Simulation summary

TiSi<sub>2</sub>C<sub>3</sub> (space group No. 156), -3% [0001] uniaxial strain, lateral dimensions fixed by evGW0@r²SCAN -> calculated lowest direct bandgap 1.953 eV
tetragonal SrHfO3 (space group I4/mcm), -0.75% biaxial strain in the (110) plane by DFT-r2SCAN -> lowest optical-branch frequency at the BZ center (negative for an imaginary mode) -86.61 cm^-1, mean electronic dielectric constant ε<sub>∞</sub> 4.087, n<sub>avg</sub> (long-wavelength limit, mean over directions) 2.022
Hf6TeSe3 (space group Amm2), +1.5% biaxial strain in the (001) plane by r²SCAN+rVV10 -> calculated bandgap 0.0 eV
Cs2MgI4 (space group I4/mmm) by vdW-DF-C09 -> formation energy from the elements -1.8 eV/atom
BaPdZn2Ga (space group Imm2), at 2 GPa by DFT-r2SCAN -> atomic volume 21 A^3/atom
Mg<sub>2</sub>Ir<sub>2</sub>P (space group No. 127) by DFT-PBEsol -> atomic volume 16 A^3/atom
RbAlPH (space group No. 186) by AM05 -> formation energy from the elements -0.5 eV/atom
NbMoRhAl (space group No. 99) by DFT-PBEsol -> lowest optical-branch frequency at the BZ center (negative for an imaginary mode) 65.95 cm^-1
BeCdZn2S4 (space group R3m), +1.5% biaxial strain in the (0001) plane by DSH -> calculated bandgap 3.5 eV
ordered In<sub>0.6</sub>Al<sub>0.4</sub>P<sub>0.8</sub>Sb<sub>0.2</sub> (space group No. 44) by DFT-PBEsol -> atomic volume 25 A^3/atom
ordered In<sub>0.5</sub>Ga<sub>0.5</sub>P (space group No. 65), at a pressure of 3 GPa by DFT-r2SCAN -> atomic volume 23 A^3/atom
CaCdVO4 (space group Cm) by DFT-HSE06 -> largest on-site spin moment 0.857 μ_B
SrHgSn (space group No. 186), +1% axial strain in the [0001] direction by rev-vdW-DF2 -> DOS within ~0.2 eV of E<sub>F</sub> 0.187 states/eV per atom
HgTe (space group P3221), +1.2% shear strain between [11-20] and [0001] by optB88-vdW -> E<sub>strained</sub> − E<sub>unstrained</sub> 0.225 meV per atom, stress in shear 0.182 GPa
MnCo<sub>2</sub>In<sub>3</sub> (space group No. 65) by DFT-HSE06 (remark: doubtful: the cell isn't fully relaxed) -> lowest optical-branch frequency at the BZ center (negative for an imaginary mode) 60.53 cm^-1
YScC (space group P2/m) by HSE12s -> calculated bandgap 0.0 eV
TiW<sub>5</sub>Sb<sub>2</sub> (space group No. 115) by DFT-PBEsol -> resistivity ρ at 300 K 24 μΩ-cm
CsSbBr6 (space group R-3) by rSCAN -> calculated bandgap 1.3 eV
NaSrP (space group F-43m) by DFT-r2SCAN -> formation energy from the elements -1.0 eV/atom
TiSiO4 (space group I-4), +3% biaxial strain in the (001) plane by MACE-MPA-0 (machine-learned potential) -> atomic volume 20 A^3/atom
Ag<sub>3</sub>AsS<sub>2</sub>Te<sub>2</sub> (space group No. 5) by DFT-PBEsol (remark: without LO-TO splitting) -> highest phonon wavenumber at q = 0 (without LO–TO splitting) 329 cm^-1
B<sub>2</sub>PAs (space group No. 115) by r²SCAN+D3(BJ)-ATM -> lowest optical-branch frequency at the BZ center (negative for an imaginary mode) 260.6 cm^-1, mean electronic dielectric constant ε<sub>∞</sub> 9.062, n<sub>avg</sub> (long-wavelength limit, mean over directions) 3.010
zincite (ZnO), (10-10) biaxial strain, ε = -1% by DFT (LDA) (remark: without LO-TO splitting) -> highest phonon wavenumber at q = 0 (without LO–TO splitting) 553 cm^-1; vs experiment: unstrained ZnO (P63mc): highest zone-centre phonon = 551.7 cm⁻¹ (single crystal, 10 K, inelastic neutron scattering)
Ba<sub>2</sub>MgSbO<sub>6</sub> (space group No. 225) by SevenNet-0 (machine-learned potential) -> atomic volume 14 A^3/atom
Mn2FeGa (space group F-43m), -3% biaxial strain in the (001) plane by PBEsol+SOC -> magnetic moment 1.3 Bohr magnetons per atom; vs experiment: unstrained Mn2FeGa (tetragonal Heusler (D0_22-type), I4/mmm): saturation moment per atom = 0.1775 μB (5 K, magnetometry)
Rb<sub>4</sub>HgP<sub>2</sub> (space group No. 166) by HISS -> atomic volume 40 A^3/atom
Ba<sub>2</sub>LuWO<sub>6</sub> (space group No. 12) by DFT-PBEsol (remark: without LO-TO splitting) -> highest phonon wavenumber at q = 0 (without LO–TO splitting) 798 cm^-1
CuZrP<sub>2</sub> (space group No. 129) by DFT (LDA) -> formation energy from the elements -0.9 eV/atom
ordered Al<sub>0.6</sub>Ga<sub>0.4</sub>Sb<sub>0.4</sub>As<sub>0.6</sub> (space group No. 8), (001) biaxial strain, ε = -1% by DFT-PBEsol -> calculated lowest direct bandgap 0.969 eV
HfNb<sub>2</sub>Ru<sub>3</sub>N<sub>6</sub> (space group No. 149) by DFT-PBEsol -> lowest optical-branch frequency at the BZ center (negative for an imaginary mode) 74.08 cm^-1
Nb<sub>2</sub>MoAu (space group No. 225) by DFT-PBEsol -> lowest optical-branch frequency at the BZ center (negative for an imaginary mode) 124.3 cm^-1
SrAg2PbCl6 (space group R-3) by DFT-r2SCAN -> lowest optical-branch frequency at the BZ center (negative for an imaginary mode) 38.33 cm^-1